Simulation summary

Al5P2As2Sb (R3m); PET-OMAD-S (machine-learned potential); volume 23.0 Å³ per atom
Pt3Al (Pm-3m), -3.6% biaxial strain in the (001) plane; DFT (LDA); volume 13.7 Å³ per atom
rocksaline MgMoN2, +1.6% biaxial strain in the (11-20) plane; PET-OMat-S (machine-learned potential); volume 10.1 Å³ per atom [lab value: unstrained MgMoN2 (P63/mmc): volume 9.68 Å³/atom (298 K, diffraction)]
CdMgSSe (Cm); PET-OMat-S (machine-learned potential); volume 26.4 Å³ per atom
RuPSe (P2_1/c); PET-MAD-S 1.6 (machine-learned potential); volume 16.5 Å³ per atom
MgYCu4 (F-43m); DFT (LDA); volume 14.4 Å³ per atom
TaNb5As2P4 (Imm2), -2% biaxial strain in the (001) plane; PET-OMAD-S (machine-learned potential); volume 15.8 Å³ per atom
RhPt2Sn (P4/mmm), +1.2% uniaxial strain along [110]; DFT-PBEsol; volume 15.7 Å³ per atom
CdInAlSe3Te (P1); DFT-PBEsol; volume 28.1 Å³ per atom
cubic HgTe (F-43m), at 4 GPa; SCAN; volume 31.5 Å³ per atom [lab value: HgTe (F-43m) at ambient pressure: volume 33.70 Å³/atom (diffraction)]
InZr4Cu (P4/mmm); hybrid DFT (HSE06); volume 21.2 Å³ per atom
w-BAs, +1% biaxial strain in the (10-10) plane; DFT (r2SCAN); volume 13.9 Å³ per atom [lab value: unstrained BAs (F-43m): volume 13.63 Å³/atom (diffraction)]
B2 PdCu (Pm-3m), -1.5% biaxial strain in the (111) plane; DFT (LDA); volume 12.4 Å³ per atom [lab value: unstrained PdCu (Pm-3m): volume 13.34 Å³/atom (diffraction)]
MgAuCuGa (F-43m); revTPSS; volume 15.2 Å³ per atom
As2OS2 (Cmc21); DFT (LDA) (remark: doubtful: it relaxed to a cell whose proportions differ from the given one's by over 8%); volume 17.5 Å³ per atom
Zr3TiS8 (R-3m), at 4 GPa; r²SCAN+D3(BJ); volume 20.5 Å³ per atom
SnMoTe4 (P-6m2); r²SCAN+rVV10; volume 28.4 Å³ per atom
AgCd2InS4 (I-42m), at 6 GPa; DFT (LDA); volume 21.7 Å³ per atom
CrB-type ScSi; DFT (r2SCAN); volume 18.1 Å³ per atom
LuMo5 (P4/mmm), -0.5% uniaxial strain along [100]; DFT-PBEsol; volume 16.5 Å³ per atom
LaMnAs (P4/nmm); vdW-DF-C09; volume 20.1 Å³ per atom
BaCaPdCd (R3m); MACE-MPA-0 (machine-learned potential); volume 32.7 Å³ per atom
Ga4AsSb3 (Pmm2); r²SCAN50; volume 26.4 Å³ per atom
In2GaBi3 (Cm); DFT-PBEsol; volume 27.9 Å³ per atom
CuO (P3m1); vdW-DF-cx; volume 11.3 Å³ per atom [lab value: CuO (C2/c): volume 10.13 Å³/atom (diffraction)]
SrMgPd2Zn2 (P-3m1); PET-OMat-S (machine-learned potential); volume 20.7 Å³ per atom
ZnRhF6 (R-3); SevenNet-0 (machine-learned potential); volume 13.4 Å³ per atom
Zr2CO (R-3m); hybrid DFT (HSE06); volume 12.5 Å³ per atom
HgTlCl (P4/nmm); HSE12; volume 32.3 Å³ per atom
Cs3WO3F3 (R3); BLYP; volume 23.7 Å³ per atom
HfMoSn2S8 (C2/m), +1.5% biaxial strain in the (010) plane; hybrid DFT (HSE06); volume 23.6 Å³ per atom
alpha-GeTe (R3m); mBEEF; volume 26.3 Å³ per atom [lab value: GeTe (Fm-3m): volume 27.16 Å³/atom (diffraction)]